vdW-DF3-opt2 predicts that SrMgSnSe4 (Fdd2) has a unit cell dimension a of 21.741 angstrom, a unit-cell parameter b of 21.918 angstrom and a unit-cell edge length c of 13.435 angstrom. Experimentally, SrMgSnSe4 (Fdd2) has a = 21.76, b = 21.858, c = 13.406 Å (293 K, diffraction, on the paper's own axes). rev-vdW-DF2 predicts that 1T-titanium diselenide (P-3m1, trigonal) (remark: the same as without the splitting, since it is a metal in rev-vdW-DF2) has a highest Γ-point phonon frequency including LO-TO splitting of 295 cm-1. PBEsol-1/2 gives rhombohedral bismuth telluride (R-3m, rhombohedral) (using the r2SCAN-rVV10 relaxed structure) a calculated smallest direct band-gap energy E_g,dir of 1.24 eV. Measurements on Bi2Te3 (R-3m) find a smallest direct gap of 0.18 eV. HSE06 with spin-orbit coupling gives BaO8SeV2 (Pnma, orthorhombic) (r2SCAN-optimized structure) a calculated electronic band gap of 3.25 eV. In the lab, it shows a band gap of 2.13 eV (powder, UV-vis diffuse reflectance). evGW0 predicts that Tl3AsS4 (Pnma) (on the r2SCAN+rVV10 structure) has a calculated smallest direct band-gap energy E_g,dir of 2.77 eV. As measured, it has a band gap of 1.8 eV. PBE0 predicts that samarium phosphate (P21/c, monoclinic) has an atomic volume of 11.9 Å3/atom. In experiments on it, the volume is 11.76 Å³/atom (diffraction). revPBE+D3 predicts that silver tungstate (Pnn2, orthorhombic) has an atomic volume of 13.5 Å3/atom. r2SCAN0 gives wolframite InTaO4 (P2/c) a formation energy of -2.67 eV per atom. revPBE+D3 predicts that lead sesquioxide (P21/c, monoclinic) has a calculated electronic band gap of 1.13 eV. r2SCAN0 predicts that delta-AsNaSe2 has a calculated smallest direct band-gap energy E_g,dir of 2.56 eV. When AsNaSe2 (gamma, monoclinic Pc) is measured, the band gap is 1.87 eV (powder, 300 K, diffuse reflectance). LDA gives AlB2-type MgB2 (P6/mmm) an atomic volume of 9.2 Å3/atom. Experimentally, it has a volume of 9.68 Å³/atom (diffraction). SCAN predicts that Heusler Ru2HfSn (Fm-3m) has a unit cell dimension a of 6.373 angstrom. r2SCAN-L gives palladium thiophosphate (P-3m1, trigonal) a calculated electronic band gap of 1.59 eV. Measurements on Pd3P2S8 (P-3m1) find a band gap of 2.0 eV (trigonal layered kagome, single crystal, optical transmittance). r2SCAN0 predicts that cubic Laves phase CePt2 has a unit cell dimension a of 7.747 angstrom. In the lab, it shows a = 7.73 Å (polycrystal, X-ray diffraction). RPBE predicts that Ca(OH)2 (P-3m1) has a bulk elastic modulus of 14 GPa. Measurements on it find a bulk modulus of 31.6 GPa (single crystal, Brillouin scattering). HSE06 predicts that jamesonite FePb4S14Sb6 (remark: in its own antiferromagnetic order) has a net magnetization of 0.00 μ_B/atom. MS2 predicts that Mn2Mo3O8 (P63mc) has a formation energy of -1.90 eV per atom. rVV10 gives yttrium gallium garnet (Ia-3d, cubic) a formation energy of -2.71 eV per atom. r2SCAN gives Br9Rb3Sb2 (P-3m1, trigonal) a cohesive energy E_coh of 2.67 eV per atom. B3LYP gives chalcopyrite LiInTe2 (I-42d) a calculated electronic band gap of 2.40 eV. When LiInTe2 (I-42d) is measured, the band gap is 1.46 eV (chalcopyrite). HSE06+D3 gives O21Se6Sr4V2 (Fdd2, orthorhombic) a calculated electronic band gap of 4.19 eV. In the lab, O21Se6Sr4V2 (Fdd2) shows a band gap of 2.66 eV (powder, UV-vis diffuse reflectance). r2SCAN+rVV10 predicts that gold(I) iodide (P42/ncm, tetragonal) has a formation energy of -0.03 eV per atom. In experiments on AuI (P42/ncm), the formation enthalpy is 0.2 kcal/mol, or 0.0043 eV/atom (298 K). rev-vdW-DF2 gives T′-Nd2CuO4 (I4/mmm) (remark: without LO-TO splitting) an ω_max(Γ) of 505 cm-1. In experiments on it, the highest zone-centre phonon is 511 cm⁻¹ (tetragonal T' structure, single crystal, infrared reflectivity). PBEsol gives AsCu4KS4 (P21, monoclinic) a calculated electronic band gap of 1.10 eV. PBEsol predicts that IrSn2 (Fm-3m) has a formation energy of -0.29 eV per atom. DD-r2SCANH predicts that orthorhombic praseodymium scandate (r2SCAN-optimized structure) (remark: 4f levels left out) has a calculated smallest direct band-gap energy E_g,dir of 6.94 eV. Measurements on PrScO3 (Pnma) find a band gap of 4.74 eV. optB86b-vdW gives CInTi2 MAX phase (remark: without LO-TO splitting) an ω_max(Γ) of 637 cm-1. revPBE gives tantalum aluminum carbide (Ta4AlC3) (P63/mmc, hexagonal) a formation energy of -0.56 eV per atom. r2SCAN+D3 gives the Co-V-Ga compound Co2VGa (Fm-3m, cubic) a unit cell dimension a of 5.689 angstrom. Experimentally, it has a = 5.786 Å (298 K). r2SCAN+rVV10, with HSE06's ε∞ predicts that GdFeO3 (Pnma) has a total (electronic + ionic) dielectric constant of 29.2. PBEsol gives wurtzite cadmium sulfide (remark: without LO-TO splitting) an ω_max(Γ) of 295 cm-1. Measurements on CdS (F-43m) find a highest zone-centre phonon of 246 cm⁻¹ (film, 4.1 nm, 100 K, in situ resonant Raman). AM05 predicts that orthorhombic platinum monogermanide has an atomic volume of 16.1 Å3/atom. When PtGe (Pnma) is measured, the volume is 16.14 Å³/atom (diffraction).